Calculated properties

Y2MnAl3 [R-3m] by r2SCAN meta-GGA -> V/N 20.1 Å^3/atom
Sr7Bi16HgO48 [P-31m] by DFT (PBEsol) -> V/N 15.8 Å^3/atom
Rb2Ge2S5 [C2/c] by r2SCAN+rVV10 -> V/N 28.4 Å^3/atom
Ba4Sn11OsO16 [P1] by r2SCAN meta-GGA -> V/N 19.6 Å^3/atom
HgCd3O4 [Pm-3m] by HSEsol -> V/N 12.9 Å^3/atom
Hf7Sn8RuF48 [I4/mmm] by r2SCAN0 -> V/N 20.8 Å^3/atom
chalcopyrite CdSnP2 [I-42d] by r2SCAN meta-GGA -> V/N 25.5 Å^3/atom
PbSn [F-43m] by r2SCAN+rVV10 -> V/N 37.9 Å^3/atom
La6Ir3Pd [P21/m] by r2SCAN meta-GGA -> V/N 29.4 Å^3/atom
Y3AlO6 [Cmc21] by HSE06 hybrid DFT -> V/N 13.0 Å^3/atom
ZnAlSbTe [P3m1] by r2SCAN+rVV10 -> V/N 28.7 Å^3/atom
Al2WO6 [Pbcn] by r2SCAN meta-GGA -> V/N 9.5 Å^3/atom
Ag8Al7SnTe16 [I-4] by HSEsol -> V/N 30.4 Å^3/atom
Mg15HgW8O40 [Cm] by r2SCANh -> V/N 12.1 Å^3/atom
Li2MgAg [F-43m] by r2SCAN meta-GGA -> V/N 17.6 Å^3/atom
Al16Ti7NbO40 [Fmm2] by r2SCANh -> V/N 10.1 Å^3/atom
Pt2Te3 [R-3m] by r2SCAN+rVV10 -> V/N 24.0 Å^3/atom [measured: volume = 23.54 Å³/atom (diffraction)]
K2Zn3SnP4 [Cm] by r2SCAN+rVV10 -> V/N 22.6 Å^3/atom
V7Ga [I4/mmm], spin polarisation off by r2SCAN meta-GGA -> V/N 13.4 Å^3/atom
ThPdGa5 [P4/mmm] by r2SCAN meta-GGA -> V/N 19.5 Å^3/atom
Li3LuP2 [P-3m1] by r2SCAN+rVV10 -> V/N 15.4 Å^3/atom
PbGeS2 [P21/c] by r2SCAN meta-GGA -> V/N 24.8 Å^3/atom
Ba15Ti24SnO64 [Cm] by r2SCAN meta-GGA -> V/N 14.5 Å^3/atom
Sr3PrMg8(PO4)8 [P3] by PBE0 -> V/N 13.9 Å^3/atom
Hf2AgN [Cmcm] by HSE06 hybrid DFT -> V/N 15.8 Å^3/atom
Ag2MgGeTe4 [I-4] by r2SCAN meta-GGA -> V/N 31.9 Å^3/atom
HfZr5N3 [Cmmm] by r2SCAN meta-GGA -> V/N 16.0 Å^3/atom
Cs4Ca3Cl10 [I4/mmm] by r2SCAN+rVV10 -> V/N 32.5 Å^3/atom
CdZn15Si8O32 [P1] by r2SCANh -> V/N 12.5 Å^3/atom
Zr4Zn2O [Fd-3m] by r2SCAN meta-GGA -> V/N 17.2 Å^3/atom
GaPb2Sb [I-42d] by DFT (PBEsol) -> V/N 35.0 Å^3/atom
CuGeAsSe [Pca21] by r2SCANh -> V/N 21.6 Å^3/atom